First-principles data

According to GGA-PBEsol, GaBNP (Pmn21) has a formation enthalpy of -0.5 eV atom⁻¹.
According to GGA-PBE, BeCo (Pm-3m) has an a of 2.591 Å. In the lab, it shows a = 2.61 Å (CsCl type, 298 K).
At the DFT-LDA level, TaNbCP (P-6m2) (remark: doubtful: it includes the strain energy of another functional's geometry) shows a formation enthalpy of -0.1 eV atom⁻¹.
According to HSE06@PBE, InGaAlAs₃ (Pm) has a computed largest eigenvalue gap in the neighborhood of the Fermi level of 1.211 eV and a computed energy separation between the highest filled and lowest empty states of 1.211 eV.
At the r²SCAN level, the (1 1 0) CsCl-type CsH surface (Pm-3m) (16.3 Å thick) shows a VBM depth below vacuum of 3.0 eV.
At the r²SCAN level, a (101)-oriented film of CaCo₂As₂ (around 11 Å in thickness, indices relative to the ordered structure's axes, outermost As exchanged for Sb) shows a magnetization M of 0.3 μB/atom.
According to GGA-PBE, the (10-10) wurtzite SiGe surface (P6₃mc) (d_slab = 6.8 Å, hydrogen termination) has a VBM depth below vacuum of 4.6 eV.
At the GGA-PBE level, a (10-10)-oriented film of CdSe (with a thickness of about 8 Å) shows an a of 4.374 Å, a lattice parameter b of 7.142 Å, a mean nearest-neighbour (NN) spacing of 2.602 Å and a thickness between the outermost atoms of 5.591 Å.
At the GGA-PBE level, the (11-20) SnGe surface (R-3m) (d_slab = 8.8 Å, hydrogen termination) shows a VBM depth below vacuum of 4.5 eV.
According to GGA-PBE, the (10-10) surface of Mg2ZnO3 (P-3m1) (5.2 Å film) has an E_vac − E_CBM of 4.4 eV.
According to r²SCAN, InAlN₂ (P3m1) has a maximum phonon frequency at Γ (simulation cell) of 723.8 cm-1.
At the GGA-PBE level, the (1 1 0) LiMg₂Pt surface (Fm-3m) (11.3 Å thick) shows a computed E_gap of 0.0 eV.
According to GGA-PBEsol, rock salt AlN has an a of 4.048 Å, a mass per unit volume of 4.103 g/cm3, a mean nearest-neighbour (NN) spacing of 2.024 Å and an average distance d_avg from Al to the 6 nearest atoms of 2.024 Å. In the lab, AlN (Fm-3m) shows a = 4.045 Å (rock-salt (B1), X-ray powder diffraction). In the lab, AlN (hexagonal, P63mc) shows a density of 3.25 g/cm³ (293 K).
According to GGA-PBEsol, the (11-20) SrAl₂Si₂ surface (P-3m1) (12.5 Å thick) has a mean nearest-neighbour (NN) spacing of 2.611 Å, a z_max − z_min of the slab's atomic positions of 10.69 Å and a shortest interatomic contact of 2.438 Å.
According to PBE+D3(BJ), In₃GaSe₄ (Pm) has an atomic volume of 28 A^3/atom.
According to GGA-PBEsol, the (11-20) PbGeCSi surface (P3m1) (3.8 Å thick) has a computed E_gap of 0.8 eV.
At the r²SCAN level, the (100) surface of IrNiGaBi (Pmn21) (3.9 Å film) shows a computed E_gap of 0.0 eV.
At the GGA-PBEsol level, a (111)-oriented film of Cr (about 7 Å thick, with manganese in place of the outermost chromium) (remark: doubtful) shows a magnetization M of 0.4 μB/atom.
At the GGA-PBEsol level, Y₂Al₅In (I4/mmm) shows an electronic DOS in a window of about ±0.4 eV centered on the Fermi energy of 0.357 states/eV per atom.
At the r²SCAN level, a neutral In-on-Al antisite in ScInAlN3 (P3m1) (24-atom cell) shows a computed largest eigenvalue gap in the neighborhood of the Fermi level of 2.108 eV and a computed energy separation between the highest filled and lowest empty states of 2.108 eV.
At the HSE level, a 2D form of Ga₂SeS shows a VBM depth below vacuum of 6.0 eV.
At the HSE06@PBE level, HfSe₂ (C2/m) shows a computed E_gap of 1.0 eV. In the lab, HfSe2 (P-3m1) shows a band gap of 1.1 eV.
According to HSE, a neutral Cd vacancy (V_Cd) in CdHgS₂ (R3m) (28-atom supercell) (remark: doubtful) has a total magnetization of the cell of 2 μB.
At the GGA-PBE level, the (1 1 0) W₂AlSi₃ surface (P4mm) (6.9 Å thick) shows a WF of 4.3 eV.